Compound  Space group  Case  Theory  Remark  Result  measured
tetragonal MoVC  #119  -  PBEsol  -  atomic volume 11.6 Å³ per atom  -
Ti3Pt2NiGe3  I-4m2  (100) surface, 6.2 Å film  PBE  -  surface formation energy 1.94 J/m²  -
rhombohedral Zr₃C₂  #167  substitutional nitrogen impurity at the carbon site, 25% N  r²SCAN  -  unit-cell parameter a 5.724 Å; c lattice constant 16.09 Å; ⟨d⟩ from the doped site to its 6 NNs 2.311 Å; relative change in volume per atom -1.722 %  -
spinel Al₂CdO₄  #227  -  LDA  doubtful: it includes the strain energy of another functional's geometry  heat of formation -2.71 eV atom⁻¹  formation enthalpy -1917 kJ/mol (298 K, Kubaschewski's thermochemical tables)
zinc-blende InAs  F-43m  -  PET-MAD-S 1.6 (machine-learned potential)  -  atomic volume 28.4 Å³ per atom  volume 27.79 Å³/atom (diffraction)
cubic SnKCsCl₆  #216  -  PBE  without LO-TO splitting  highest optical phonon frequency at Γ 286 cm^-1  -
SnS2  -  Br substituting for S in a sheet, 1 in 24  r²SCAN  -  work function φ 5.29 eV  -
tetragonal Zr₅HfSi₂O₁₆  #119  -  HSE06@PBE  -  calculated VBM–CBM gap 5.88 eV  -
tetragonal Pt₄Ru (110)  #139  3.9 Å film  PBEsol  -  density of states within about 0.2 eV of the Fermi energy 1.528 states/eV per atom  -
tetragonal Ge₅SiN₈  #82  substitutional gallium impurity at the germanium site (site 1 of 2), 1 in 10  PBEsol  -  substitution energy E_sub 0.66 eV  -
monoclinic Mo₃TiS₆Se₂  #8  two-dimensional structure, 1 layer  PBE+D3(BJ)  -  cleaving energy 0.60 J/m²  -
wurtzite BP (10-10)  #186  13.8 Å film  PBE+D3(BJ)  doubtful: it includes the strain energy of another functional's geometry  surface formation energy 1.92 J/m²  -
monoclinic Sn₄Cu₃Au (010)  #12  6.4 Å film  LDA  -  work function φ 4.47 eV  -
ilmenite SnCdO₃ (11-20)  #148  11.0 Å film  PBEsol  -  surface formation energy 1.21 J/m²  -
orthorhombic InSe (010)  #58  5.6 Å film  PBE  -  work function φ 4.74 eV  InSe (R3m): work function 4.5 eV ((001) face, XPS secondary-electron cutoff)
cubic CdSe (110)  #216  8.6 Å film  HSE06@PBE  -  ionization potential 6.25 eV  CdSe (phase not stated): ionisation energy 6.62 eV (single crystal, (110) face, 1x1 surface)